Computed values

ordered Sc₀.₅Al₀.₅N (space group P4̄m2), under biaxial strain of -1.6% in the (001) plane; r2SCAN+rVV10; V/N: 12.2 Å3/atom
ordered RbBr₀.₂₅Cl₀.₇₅ (space group Pm3̄m); PBEsol; optical anisotropy Δn (ne − no): 0.000
Ga₂AlPAs₂ (space group I4̄m2); HSE06@PBE; calculated E_gap: 2.10 eV
ordered Sr₀.₇₅Ca₀.₂₅F₂ (space group Pm3̄m); PET-OMAD-S (machine-learned potential); shear modulus (VRH average): 37.00 GPa; VRH-averaged elastic modulus E: 95.08 GPa; ω_max(Γ) of the simulation cell: 361.2 cm⁻¹; mixing energy relative to CaF₂ and SrF₂ in the Fm3̄m structure: 9.718 meV per atom; Poisson's ratio (Voigt–Reuss–Hill average): 0.285; longitudinal sound speed in the polycrystalline material: 5.455 km/s
TiNiGe (space group F4̄3m), using the TiNiSn cell parameters; SCAN; net magnetic moment μ: 0.00 μB per atom
Ti₂RuAl (space group P4/mmm), using the Ti₂RuCu cell parameters; PBEsol; phonon-limited basal-plane resistivity at room temperature: 37.84 uOhm cm; phonon-induced electrical resistivity in the c direction at room temperature: 71.17 uOhm cm; electron-phonon coupling constant λ: 0.569; conduction-electron mean free path at room temperature: 2.863 nm
SiC (space group P6₃/mmc); revPBE; electronic DOS in a window of about ±0.2 eV centered on the Fermi energy: 0.102 states/eV per atom
BV₂ (space group P3̄m1); PET-OMAD-S (machine-learned potential); bulk modulus B: 191 GPa
ordered Mg₀.₅Cd₀.₅Te (space group Cm); r2SCAN+rVV10 (remark: doubtful: it includes the strain energy of another functional's geometry); mixing energy relative to CdTe and MgTe in the P63mc structure: 2.257 meV per atom
cubic BAs, uniaxial strain ∥ [110]: -0.75%; optB88-vdW; V/N: 14.0 Å3/atom [lab value: unstrained BAs (F-43m): volume 13.63 Å³/atom (diffraction)]
NbWC2 (space group P-6m2); r2SCAN; electronic DOS in a window of about ±0.2 eV centered on the Fermi energy: 0.428 states/eV per atom
Na₄HI₃ (space group Pm3̄m); PBE; mean clamped-ion dielectric constant: 3.310; isotropically averaged refractive index n(λ → ∞): 1.819; optical anisotropy Δn (ne − no): 0.000